First-principles data

AlInN2 in R3m, (11-20) surface, 9.9 Å film; PBEsol; electron affinity 4.36 eV
NiSi₂ in Fm3̄m; PBE; D(E) averaged from about 0.2 eV below to about 0.2 eV above EF 0.291 states/eV per atom; average Fermi velocity 6.712 10⁵ m/s
Fe3Co2Ni in P4/mmm, neutral Ni vacancy, 24-atom cell; r²SCAN; D(E) averaged from about 0.4 eV below to about 0.4 eV above EF 0.700 states/eV per atom; spin polarization P close to the Fermi level -61.37 %; net magnetic moment of the simulation cell (spin only) 52.48 μB; maximum local spin moment 3.050 μB
TaW in P2/m, (100) surface, 6.6 Å film; PBE; mean NN distance 2.666 Å; film thickness (nucleus to nucleus) 5.256 Å; closest atom–atom distance 2.561 Å
CoIrCl6, sheet; PBE; unit-cell edge length a 5.963 Å; thickness between the outermost atoms 2.561 Å
In₃Ga₂N₂As₃ in Cm; LDA; cell volume per atom 19.7 Å³/atom
ZrGe in P6₃/mmc; PBEsol; E_f -0.61 eV atom⁻¹
hcp Li in P6₃/mmc, Mg_Li, site fraction 1/48; LDA; D(E) averaged from about 0.4 eV below to about 0.4 eV above EF 0.464 states/eV per atom
InGaN₂ in I4̄2d, (110) face, 3.4 Å thick film; PBE0@PBE; ionisation energy 6.73 eV
In₂Al₂S₅O in C2; PBEsol; cell volume per atom 17.7 Å³/atom
Ge₂SSe in Pmc2₁, 2D sheet, 3-layer-thick film; HSE06; theoretical lowest direct bandgap 1.712 eV; vs observed: bulk Ge2SSe (alloy, Pnma): smallest direct gap 1.38 eV (polarised absorption and photoreflectance)
InSb, (10-10) film, about 12 Å thick, with P for the outermost Sb; r²SCAN; ionisation energy 5.11 eV
Cd₄S₃Se in P3m1, (112̄0) face, 10.6 Å thick film; AM05; ionisation energy 5.92 eV
zinc-blende GaN in F-43m, (110) surface, 8.0 Å film; LDA; ionisation energy 6.05 eV; vs observed: GaN (P63mc): ionisation energy 7.5 eV (p-type; sum of electron affinity and band gap)
CoNiGeSi in Pmc2₁, (010) face, 11.6 Å thick film; PBEsol; D(E) averaged from about 0.2 eV below to about 0.2 eV above EF 0.363 states/eV per atom
bcc Fe, Mo_Fe, site fraction 1/32; LDA (remark: doubtful); D(E) averaged from about 0.4 eV below to about 0.4 eV above EF 0.927 states/eV per atom
YGaAlN3 in Cm; PBEsol; theoretical density 4.812 g/cm³; mean NN distance 1.954 Å; unit-cell edge length a 12.19 Å; unit cell dimension b 3.347 Å; cell length c 7.931 Å; cell angle beta (conventional cell) 103.8 °
B1 BaS, (110) face, 6.8 Å thick film; PBE0@PBE; theoretical lowest direct bandgap 2.898 eV; vs observed: bulk BaS (NaCl type, Fm-3m): smallest direct gap 3.94 eV (single crystal, 2 K, direct gap at X point)
Sr2HfSiO6 in Fm-3m, (110) surface, 5.5 Å film; r2SCAN+D3(BJ); electron affinity 2.84 eV
Si₂CGe in P3m1, (112̄0) face, 3.5 Å thick film; PBE; mean NN distance 1.938 Å; film thickness (nucleus to nucleus) 2.891 Å; closest atom–atom distance 1.782 Å
Mg₂CdZnO₄ in P4mm, (110) face, 4.4 Å thick film; PBEsol; surface formation energy 0.74 J/m²
HfTa₂Nb₃N₆ in Pm, neutral Cᵢ, cell size N_atoms = 24; r²SCAN; D(E) averaged from about 0.4 eV below to about 0.4 eV above EF 0.221 states/eV per atom
SnGeS₂ in Cm, (010) face, 7.8 Å thick film; PBEsol; electron affinity 3.85 eV
NaNO₂ in Imm2, Se_N, site fraction 1/8; MACE-MPA-0 (machine-learned potential); substitution energy E_sub -0.17 eV
Bi₂In₂As₃Br₃ in Cm, 2D sheet, 2-layer-thick film; PBE+D3(BJ); cleavage energy 0.49 J/m²
HfSSe in P3m1, 2D sheet, 4-layer-thick film; revPBE (remark: doubtful); electron affinity 4.98 eV
FeNbS₄ in P6̄m2; rVV10; D(E) averaged from about 0.4 eV below to about 0.4 eV above EF 0.616 states/eV per atom; spin polarization P close to the Fermi level -17.05 %; maximum local spin moment 1.542 μB
ScSbSe₂Te in R3m, 2D sheet, 1-layer slab; PBE+D3(BJ); theoretical band gap Eg 0.61 eV
antifluorite K2Se in Fm-3m, (111) surface, 4.3 Å film; PBE+D3; electron affinity 1.33 eV
Cd₅HgSe₂Te₄ in P3m1, Cl_Se (site 2 of 2), site fraction 1/6; LDA (remark: doubtful: the moment doesn't fit the electron count, so bands are partly filled on this k-mesh); net magnetic moment of the simulation cell (spin only) 0.542 μB; maximum local spin moment 0.095 μB
TiNiSi2 in Pmmn; LDA (remark: without LO-TO splitting); highest-frequency Γ mode without LO–TO splitting 449 cm-1
InGaP2 in P3m1, (11-20) surface, 8.1 Å film; HSE06@PBE; theoretical lowest direct bandgap 2.322 eV; vs observed: bulk InGaP2 (alloy, F-43m): band gap 1.9 eV (295 K)